First-principles data

| Compound | Space group | System | Method | Remark | Result | experiment |
|---|---|---|---|---|---|---|
| Ba2Sr2Zn4Si3Ge | I4mm | - | PET-OMAD-S (machine-learned potential) | - | lowest optical phonon frequency at Γ (imaginary shown as negative) 58.67 cm-1 | - |
| wurtzite AlN | - | (10-10) biaxial strain, ε = -2.4% | MEAM (force field) | - | volume per atom 10.3 Å^3/atom | unstrained AlN (P63mc): volume 10.43 Å³/atom (diffraction) |
| Ba2ZnGa | P4/mmm | - | DFT (PBEsol) | - | computed band gap 0.00 eV | - |
| AlB2P2Sb | P3m1 | - | DFT-LDA | - | volume per atom 16.2 Å^3/atom | - |
| Fr2LiScBr2Cl4 | I4/mmm | - | DFT (PBEsol) | doubtful | conduction-band effective mass 2.41 m_e | - |
| BaNiCuSi | P63mc | - | DFT (PBEsol) | without LO-TO splitting | highest phonon wavenumber at q = 0 (without LO–TO splitting) 350 cm-1 | - |
| alpha-PbO2-type SnO2 | Pbcn | - | DFT (r2SCAN) | - | lowest optical phonon frequency at Γ (imaginary shown as negative) 144.4 cm-1; one-third of the trace of the high-frequency dielectric tensor 4.210; zero-frequency electronic refractive index (directional average) 2.052 | SnO2 (P42/mnm): refractive index 2 (at 589 nm); SnO2 (rutile, P42/mnm): electronic permittivity 4 |
| TiNiCuAl | F-43m | - | SCAN | - | density of states within about 0.2 eV of the Fermi energy 0.479 states/eV per atom; Fermi velocity averaged over the Fermi surface 3.453 10⁵ m/s | - |
| AgCuHgSiS4 | I-4 | - | HISS | doubtful | hole effective mass m_h* harmonically averaged over directions 0.530 m_e | - |
| CsRb2At3 | P-3m1 | +1% biaxial strain in the (0001) plane | DFT (PBEsol) | - | static ε_r 5.7 | - |
| Ga7N2P4As | R3m | - | PET-OMat-S (machine-learned potential) | - | single-crystal elastic constant C44 42.56 GPa; VRH Poisson's ratio 0.256; theoretical Vickers hardness (H_v, empirical model) 7.124 GPa; polycrystalline longitudinal sound velocity 5.612 km s⁻¹; polycrystalline shear wave velocity 3.215 km s⁻¹; Debye temperature derived from elastic moduli 401.5 K | - |
| CsPbBr3 | R-3c | - | hybrid DFT (HSE06) | - | computed band gap 2.66 eV | - |
| RbSrCO3F | P-6m2 | +1% biaxial strain in the (10-10) plane | DFT (PBEsol) | - | volume per atom 16.6 Å^3/atom | unstrained RbSrCO3F (P-6m2): volume 16.65 Å³/atom (293 K, diffraction) |
| Au3Cu5 | Cmmm | (001) biaxial strain, ε = +1.2% | DFT (PBEsol) | - | lowest optical phonon frequency at Γ (imaginary shown as negative) 67.48 cm-1 | - |
| WRu3Ge4 | R3 | - | mBEEF | - | volume per atom 14.2 Å^3/atom | - |
| BaSr5O6 | P-62m | - | DFT (r2SCAN) | - | one-third of the trace of the high-frequency dielectric tensor 3.735; zero-frequency electronic refractive index (directional average) 1.933; optical anisotropy Δn (n_e − n_o) 0.034 | - |